Calculated properties

compound & space group & system & method & result & measured \\
\hline
antifluorite Mg$_{2}$Si & - & - & PET-OMat-S (machine-learned potential) & min. optical phonon freq. at Γ (imag. as negative) 257.0 cm⁻¹ & - \\
Co$_{3}$MnNi$_{2}$Pt$_{2}$ & P-4m2 & under an applied pressure of 8 GPa & PBEsol & magnetic moment per atom 1.2 μB/atom & - \\
CSnTaZr & P6$_{3}$mc & - & PBEsol & density of states within about 0.4 eV of the Fermi energy 0.453 states/eV per atom & - \\
Co & R-3m & - & PET-OMat-S (machine-learned potential) & K$_{0}$ 161 GPa & Co (P63/mmc): bulk modulus 191 GPa (298 K) \\
Ba3ZnSe4 & R-3c & - & HSE06 & m$_{e}$* 0.82 mₑ & - \\
Cu$_{2}$HgSSe$_{3}$Si & Cm & - & r²SCAN & θ$_{D}$ from the mean sound velocity 251.0 K & - \\
MgPb$_{2}$S$_{5}$Sn$_{2}$ & R3m & under an applied pressure of 6 GPa & PBEsol & density of states within about 0.2 eV of the Fermi energy 0.054 states/eV per atom & - \\
VTaCSe2 & P3m1 & - & LDA & density of states within about 0.2 eV of the Fermi energy 0.234 states/eV per atom & - \\
AgAu$_{2}$Bi$_{2}$FrK$_{2}$ & C2/m & - & TASK & m$_{e}$* 0.26 mₑ & - \\
Cl$_{6}$GePb$_{2}$ & R-3m & - & rVV10 & volume per atom 29 A^3/atom & - \\
Ga$_{2}$Zr$_{3}$ & P4/mbm & - & MACE-MPA-0 (machine-learned potential) & volume per atom 20 A^3/atom & volume 19.94 Å³/atom (diffraction) \\
Pb3Hf2S7 & I4/mmm & - & SCAN+rVV10 & hole effective mass m$_{h}$* harmonically averaged over directions 0.895 mₑ & - \\